Calculated properties

rutile MoO2 (space group P42/mnm) by r2SCAN → volume per atom 11 Å^3/atom [measured: volume 11.02 Å³/atom (diffraction)]
InAlN₂ (space group Pna2₁), (010) surface, 6.6-Å-thick slab by PBE+D3 → valence band maximum below the vacuum level 5.5 eV
MgCdTe₂ (space group R3m), neutral Te-site vacancy (V_{Te}) (next to 1 Cd and 3 Mg), 28-atom cell, μi = μi(pure element) by PBEsol → ΔEf 3.0 eV
4H-SiC (space group P63mc) by PBEsol → E_f -0.3 eV per atom [measured: formation enthalpy -66.6 kJ/mol, or -0.345 eV/atom (4H)]
Ir₃Pt (space group Cmmm), Au replacing Pt (Au_{Pt}), 1 of 8 replaced by PBE → substitutional energy 1.0 eV
sodium lithium carbonate (space group C2/m) by PBEsol (remark: doubtful: it includes the strain energy of another functional's geometry) → mixing energy relative to Na₂CO₃ and Li₂CO₃ in the C2/m structure 55.86 meV per atom
wurtzite gallium mononitride by PET-MAD-S 1.6+D3(BJ) (machine-learned potential) → volume per atom 11 Å^3/atom [measured: volume 11.52 Å³/atom (diffraction)]
HfTi₃ (space group Imm2) by WC (remark: doubtful: it includes the strain energy of another functional's geometry) → E_f 0.0 eV per atom
LaRh₃B₂ (space group P6/mmm) by r2SCAN → a-axis lattice constant 5.488 Å, length of lattice vector c 3.139 Å [measured: a = 5.486, c = 3.136 Å (hexagonal kagome-layered structure, powder X-ray diffraction refinement)]
Hf₂CN (space group C2/m) by PBEsol → DOS within ~0.4 eV of EF 0.313 states/eV per atom
HfTa2C3 (space group Immm), (001) surface, 9.6 Å film by r2SCAN → surface energy γ 3.9 J m⁻²
Zr₂Zn (space group I4/mmm), (100) surface, 6.6-Å-thick slab by r2SCAN → workfunction 3.8 eV
BVCGe (space group R3m), ultrathin sheet, 4L by PBE+D3(BJ) → average nearest-neighbor distance 1.955 Å, thickness d from the bottommost to the topmost atom 26.08 Å, mean interlayer distance 7.282 Å
PbSnSe₂ (space group R3̄m), (112̄0) surface, 17.3-Å-thick slab by HSE06 → calculated band gap 1.0 eV
GaAs (space group P3m1), Si substituting for Ga, 1 in 18 by LDA → calculated E_LUMO − E_HOMO 0.000 eV
InBAlAs₃ (space group Imm2) by PBEsol → volume per atom 21 Å^3/atom
Ta2NbGe6 (space group C222) by PBE → calculated density 10.01 g/cm3, average nearest-neighbor distance 2.686 Å, a-axis lattice constant 5.003 Å, b-axis lattice constant 8.664 Å, length of lattice vector c 6.816 Å, mean interatomic distance between tantalum and its 10 nearest neighbouring atoms 2.813 Å
Si₂GeC (space group P4̄m2) by PET-OMat-S (machine-learned potential) (remark: doubtful: the cell and its end members may not have kept one structure) → mixing energy relative to SiGe and SiC in the F4̄3m structure 405.1 meV per atom
TiSnSe₄ (space group P2/m), ultrathin sheet, 2L by LDA → cleaving energy 0.3 J m⁻²
zinc-blende BeS (space group F-43m) by HSE06 → calculated band gap 4.1 eV [measured: band gap 5.5 eV]
BiSbSe₃, P replacing Se (P_{Se}) (next to 3 Sb) in a sheet, 1 of 21 replaced by PBEsol (remark: doubtful: the moment doesn't fit the electron count, so bands are partly filled on this k-mesh) → net μ_spin per cell 0.503 μ_B, maximum local spin moment 0.034 μ_B
Al₃NP₂ (space group P3m1), C replacing N (C_{N}), 1 of 4 replaced by r2SCAN → a-axis lattice constant 3.578 Å, length of lattice vector c 9.127 Å, average distance from the dopant site to its nearest neighbor 1.937 Å, relative change in mean atomic volume 0.093 %
ScVSiGe (space group Pmc2₁), (010) surface, 5.1-Å-thick slab by PBEsol → average nearest-neighbor distance 2.464 Å, z_max − z_min of the slab's atomic positions 4.367 Å, min. internuclear distance 2.340 Å
HfNbTa₄Si₁₂ (space group I222) by PBEsol → volume per atom 15 Å^3/atom
beta-Zr₂N₂S, Cl replacing S (Cl_{S}), 1 of 6 replaced by PBE (remark: doubtful: it includes the strain energy of another functional's geometry) → substitutional energy 0.4 eV
KHgSb (space group P63/mmc), (11-20) surface, 7.2 Å film by PBE → surface energy γ 0.3 J m⁻²
SnPtS₄ (space group P2/m) by PET-MAD-S 1.6+D3(BJ) (machine-learned potential) → E_f -0.6 eV per atom
In₃AlGa₂N₆ (space group C2/m) by PBEsol (remark: doubtful: it includes the strain energy of another functional's geometry) → mixing energy relative to InAlN₂ and InGaN₂ in the R3̄m structure 3.811 meV per atom
beta-Ag2Te (space group P21/c) by optB88-vdW (remark: doubtful: it includes the strain energy of another functional's geometry) → E_f 0.0 eV per atom [measured: formation enthalpy -37.3 kJ/mol, or -0.129 eV per atom]
GeSi₃ (space group Fmm2), (100) surface, 11.7 Å thick hydrogen-passivated film by PBE (remark: doubtful: it includes the strain energy of another functional's geometry) → surface energy γ relative to the bulk crystal and gas-phase H₂ 0.208 J m⁻²
fluorite-type cobalt disilicide, (111) surface, 9.2-Å-thick slab by PBEsol → workfunction 5.2 eV [measured: CoSi2 (Fm-3m): work function 4.4 eV]
ScAlP₂ (space group P3m1), (112̄0) surface, 8.0-Å-thick slab by PBEsol → calculated band gap 1.4 eV